1. Re3V3Pt2 in P-6m2: PET-OMat-S (machine-learned potential) ΔE_f -0.24 eV atom⁻¹
2. L12 Ag3Au in Pm-3m: PET-OMat-S (machine-learned potential) (remark: without LO-TO splitting) top zone-centre optical mode 152 1/cm
3. RuNb2N3 in I4/mmm: MACE-MPA-0 (machine-learned potential) (remark: doubtful: it relaxed to a cell whose proportions differ from the given one's by over 8%) elastic stiffness c44 44.40 GPa, Poisson's ratio ν_H in the Hill approximation 0.379, polycrystalline P-wave velocity 7.453 km s⁻¹, polycrystalline transverse sound velocity 3.290 km s⁻¹, Debye temperature from elastic constants 502.0 K
4. FeGa4 in Im-3m: MS2 (remark: doubtful) D(E) averaged from about 0.4 eV below to about 0.4 eV above E_F 0.542 states/eV per atom
5. RuIr2Co3 in P3m1: DFT (LDA) (remark: doubtful: it includes the strain energy of another functional's geometry) ΔE_f 0.14 eV atom⁻¹
6. PbSnTe2 in P4/mmm, +1.6% uniaxial strain parallel to [001]: vdW-DF-cx E_strained − E_unstrained 3.065 meV/atom, axial stress under uniaxial loading (tensile positive) 1.780 GPa
7. ScSb3Se4Te2 in R3m, +1% uniaxial strain parallel to [0001]: PBE+D3(BJ) (remark: doubtful: the gap is so narrow that the bands may be inverted) m_e* 0.15 m_0
8. Cu3Ge in P-6m2, +1.5% biaxial strain in the (0001) plane, other dimensions held: DFT (PBEsol) average nearest-neighbor distance 2.561 Å, shortest bond length from Cu to its first coordination sphere 2.536 Å, longest center-to-vertex distance in the Cu coordination polyhedron 2.731 Å
9. CsCl-type AlNi, +1.5% isotropic strain within the (111) plane: DFT (PBEsol) volume 12.0 Å3/atom; vs observed: unstrained AlNi (Pm-3m): volume 11.96 Å³/atom (diffraction)
10. Ti4AlSi3 in I4/mmm: SCAN calculated bandgap energy 0.00 eV
11. Mg2ZnCl6 in C2/m, +2% (100) biaxial strain, out-of-plane dimension fixed: r2SCAN+rVV10 calculated bandgap energy 5.24 eV
12. W6C5 in C2/m: PET-OMAD-S (machine-learned potential) (remark: without LO-TO splitting) top zone-centre optical mode 760 1/cm
13. cassiterite (tin(IV) oxide), +3% uniaxial strain parallel to [001]: DFT (PBEsol) volume 12.3 Å3/atom; vs observed: unstrained SnO2 (P42/mnm): volume 11.91 Å³/atom (diffraction)
14. AgMo3 in Cmmm: PW91 calculated bandgap energy 0.00 eV
15. CsRbMg2Cl6 in P-6m2, -3% isotropic strain within the (0001) plane: PBE0@PBE calculated direct gap E_g,dir 7.228 eV
16. Ti8C5 in R-3m: GFN1-xTB (tight binding) volume 11.8 Å3/atom
17. TaMoSe2Te2 in P3m1, +2.4% (0001) biaxial strain, out-of-plane dimension fixed: rev-vdW-DF2 D(E) averaged from about 0.2 eV below to about 0.2 eV above E_F 0.523 states/eV per atom, average in-plane stress (σ_xx + σ_yy)/2 (tensile > 0) 3.786 GPa
18. H2HgSiO4 in Pm: DFT (PBEsol) average nearest-neighbor distance at the 14-coordinate Hg site 2.586 Å
19. rocksalt sodium bromide in Fm-3m, +2% uniaxial strain parallel to [001]: PBEsol+D3(BJ) total (electronic + ionic) dielectric constant 6.0; vs observed: unstrained NaBr (Fm-3m): static permittivity 6.28
20. wurtzite InN in P63mc, +1.2% biaxial strain in the (0001) plane: GFN1-xTB (tight binding) volume 17.7 Å3/atom; vs observed: unstrained InN (P63mc): volume 15.39 Å³/atom (diffraction)
21. Sb3GaSe4Te2, isolated sheet, isotropic in-plane strain of +1%: DFT (PBEsol) calculated direct gap E_g,dir 0.482 eV
22. rocksalt zinc monoxide: DFT (r2SCAN) m_e* 0.21 m_0; vs observed: ZnO (P63mc): electron mass 0.3 m_e
23. lutetium monosulfide (LuS) in P6_3/mmc: PET-MAD-S 1.6 (machine-learned potential) G_H 59.74 GPa, E_VRH 149.9 GPa, ΔE relative to the B1 phase 154.7 meV/atom
24. Li2NbBiO6 in R-3, +2.25% (0001) biaxial strain, out-of-plane dimension fixed: DFT (PBEsol) m_e* 0.76 m_0